First-principles data

compound  space group  system  method  result  expt.
TiMoGe₂  C2/c, No. 15  no spin  r²SCAN  mass density 7.42 g/cm^3; E_coh per atom 4.92 eV/atom; DOS(EF) 0.547 per eV per atom  -
Fe₃CrO₆  Ia3̄, No. 206  -  r2SCAN+U  V/N 10 Å^3/atom  -
CoHfSnO₆  Pna2₁, No. 33  -  r2SCAN+U+rVV10  V/N 11 Å^3/atom  -
Y₂MgSnO₆  P2₁/c, No. 14  no spin  r2SCAN+U+rVV10  V/N 12 Å^3/atom  -
ordered Cs₀.₅Li₀.₅Si  Fd3̄m, No. 227  -  HSE  calculated smallest valence-to-conduction band separation at the same k-point 1.17 eV; calculated band gap in the presence of spin-orbit coupling 1.17 eV  -
ScNiAs  F4̄3m, No. 216  -  r2SCAN+rVV10  mass density 6.16 g/cm^3; energy above the convex hull of competing phases 19 meV per atom; E_coh per atom 5.15 eV/atom  -
Ti₂SiN₄  R3̄, No. 148  -  r²SCAN  mass density 3.40 g/cm^3; energy above the convex hull of competing phases 169 meV per atom; E_coh per atom 6.14 eV/atom  -
bismuth orthophosphate (BiPO₄)  Cmcm, No. 63  -  r²SCAN  compression modulus 63 GPa  BiPO4 (monazite-type monoclinic (phase II), P21/c): bulk modulus = 101 GPa (300 K, high-pressure powder XRD)